crystal & symmetry & lab value & functional & volume [Å³ per atom] \\
\hline
Tl2Ba2CaCu2O8 & I4/mmm & volume 14.52 Å³/atom (diffraction) & r2SCAN+U & 14.9 \\
C4H12AgCsN2O8S4 & C2/c & volume 11.93 Å³/atom (diffraction) & r2SCAN+rVV10 & 11.5 \\
UHTeI & R3m & - & r2SCAN+rVV10 & 26.0 \\
CaW3O9 & P2_1/m & - & r2SCAN+U & 12.5 \\
La6AlBi & P4/mmm & - & r2SCAN meta-GGA & 31.9 \\
Ag4SF2 & P21/m & - & r2SCAN meta-GGA & 17.4 \\
ScTi3Sb2 & I4mm & - & r2SCAN meta-GGA & 20.1 \\
FrNbS3 & Pnma & - & r2SCAN+rVV10 & 29.9 \\
Sc6Ga5Al & Immm & - & r2SCAN meta-GGA & 18.7 \\
C10H8O4 & C2/c & volume 9.23 Å³/atom (150 K, diffraction) & r2SCAN+rVV10 & 8.5 \\
MgAuZn & P6_3/mmc & - & r2SCAN meta-GGA & 17.0 \\
Mn3Ir & Pmmn & - & r2SCAN meta-GGA & 14.2 \\